Formula; Space group; Case; Method; Remark; Result; experiment
AlBN2; R3m; C substituting for N (site 4 of 4), 1 in 16; PBE; -; largest local magnetic moment (spin contribution) 0.286 Bohr magnetons; -
KCrSb2S7; C2; -; PBE; -; largest local magnetic moment (spin contribution) 2.564 Bohr magnetons; -
K2NaGaAs2; C2/c; Ti substituting for Ga, 1 in 4; r2SCAN; -; largest local magnetic moment (spin contribution) 0.793 Bohr magnetons; -
FeCr2O4; Fd-3m; -; r²SCAN+rVV10; -; largest local magnetic moment (spin contribution) 3.220 Bohr magnetons; -
NaMnSb; P4/nmm; -; PBEsol; -; largest local magnetic moment (spin contribution) 3.574 Bohr magnetons; ordered moment 4.08 μB (for Mn, at 24 K, by neutron diffraction)
EuCo2Al9; P6/mmm; -; PBE; -; largest local magnetic moment (spin contribution) 6.594 Bohr magnetons; -
hexagonal rubidium antimonide; P63/mmc; substitutional Ge on the Sb site, 1 in every 6 substituted; HSE06; -; largest local magnetic moment (spin contribution) 0.243 Bohr magnetons; -
CoNiSi2; Pmm2; (110) surface, 6.6 Å film; PBE; doubtful; largest local magnetic moment (spin contribution) 0.313 Bohr magnetons; -
GeCrTe3; R-3; sheet, 2 layers; rev-vdW-DF2; -; largest local magnetic moment (spin contribution) 3.014 Bohr magnetons; -
H2NiO2; P-3m1; nanosheet, layer count 2; HSE03; -; largest local magnetic moment (spin contribution) 1.725 Bohr magnetons; -
O3-type sodium chromium disulfide; -; -; LDA; -; largest local magnetic moment (spin contribution) 2.739 Bohr magnetons; ordered moment 2.48 μB (for Cr, powder neutron diffraction)
TaNb2Co8Ni; Pmm2; -; PBE; -; largest local magnetic moment (spin contribution) 0.648 Bohr magnetons; -
GdCl3; P63/m; (0001) surface, 4.0 Å film; revPBE; -; largest local magnetic moment (spin contribution) 7.052 Bohr magnetons; -
CsRbKCrF6; F-43m; -; PBEsol+U; -; "largest local magnetic moment (spin contribution) 2.468 Bohr magnetons; G_Hill 9.52 GPa; aggregate Young's modulus Y (VRH) 26.53 GPa; ω_max(Γ) of the simulation cell 535.6 cm^-1; ν (Hill average) 0.393; v_L (polycrystal) 3.657 km/s"; -
EuAlGa3; I4mm; -; PBE; -; "largest local magnetic moment (spin contribution) 6.555 Bohr magnetons; ΔH_mix relative to EuGa4 (I4/mmm) and EuAl4 (I4/mmm) -3.400 meV per atom"; -
Sr2PrSbO6; Fm-3m; -; PBEsol; -; largest local magnetic moment (spin contribution) 1.784 Bohr magnetons; -
ordered ZnS0.5Te0.5; R3m; substitutional In on the Zn site (next to 3 S and 1 Te), 1 in every 14 substituted; PBEsol; -; largest local magnetic moment (spin contribution) 0.223 Bohr magnetons; -
lead titanate (PbTiO3); Pmm2; substitutional N on the O site (site 1 of 3), +0.75% (100) epitaxial strain, dopant fraction 1/18; PBEsol; doubtful; largest local magnetic moment (spin contribution) 0.385 Bohr magnetons; -
MnSbS3; R-3; -; optB88-vdW+U; -; largest local magnetic moment (spin contribution) 3.749 Bohr magnetons; -
Fe3Co; Pmma; -; PBEsol; -; largest local magnetic moment (spin contribution) 2.653 Bohr magnetons; -
NiN2O6; Pa-3; -; PBE; -; largest local magnetic moment (spin contribution) 1.582 Bohr magnetons; -
HfTiZr2O8; Fmm2; Nb substituting for Zr, 1 in 4; PBE; doubtful; largest local magnetic moment (spin contribution) 0.559 Bohr magnetons; -
Si12CN15; P3; -; r2SCAN; -; largest local magnetic moment (spin contribution) 0.390 Bohr magnetons; -
NaCrSe2; R-3m; (11-20) surface, 7.3 Å film; LDA; -; largest local magnetic moment (spin contribution) 2.909 Bohr magnetons; -
ZnCr2Se4; Fd-3m; -; mBJ; -; largest local magnetic moment (spin contribution) 2.856 Bohr magnetons; ordered moment 3 μB (for Cr, 4.2 K)
europium hexaboride (EuB6); Pm-3m; (110) surface, t_film = 5.8 Å; r²SCAN+rVV10; -; largest local magnetic moment (spin contribution) 6.701 Bohr magnetons; -
goethite (HFeO2); -; -; PBE; -; largest local magnetic moment (spin contribution) 3.665 Bohr magnetons; ordered moment 3.64 μB (for Fe, 64.8 K, neutron powder diffraction)
KNdO2; R-3m; (11-20) surface, t_film = 3.6 Å; PBE; -; largest local magnetic moment (spin contribution) 2.831 Bohr magnetons; -
LiC; Immm; neutral Li vacancy defect, biaxially strained by -1% in the (001) plane, cell of 64 atoms; PBE; -; largest local magnetic moment (spin contribution) 0.036 Bohr magnetons; -
ordered Ge0.5Si0.5CrTe3; R3; nanosheet, layer count 2; PBE+D3(BJ); -; largest local magnetic moment (spin contribution) 3.025 Bohr magnetons; -
MgFeF4; Cmmm; -; r2SCAN; -; largest local magnetic moment (spin contribution) 3.731 Bohr magnetons; -
wolframite-type manganese tungstate; -; (001) surface, t_film = 7.5 Å; PW91; -; largest local magnetic moment (spin contribution) 4.291 Bohr magnetons; -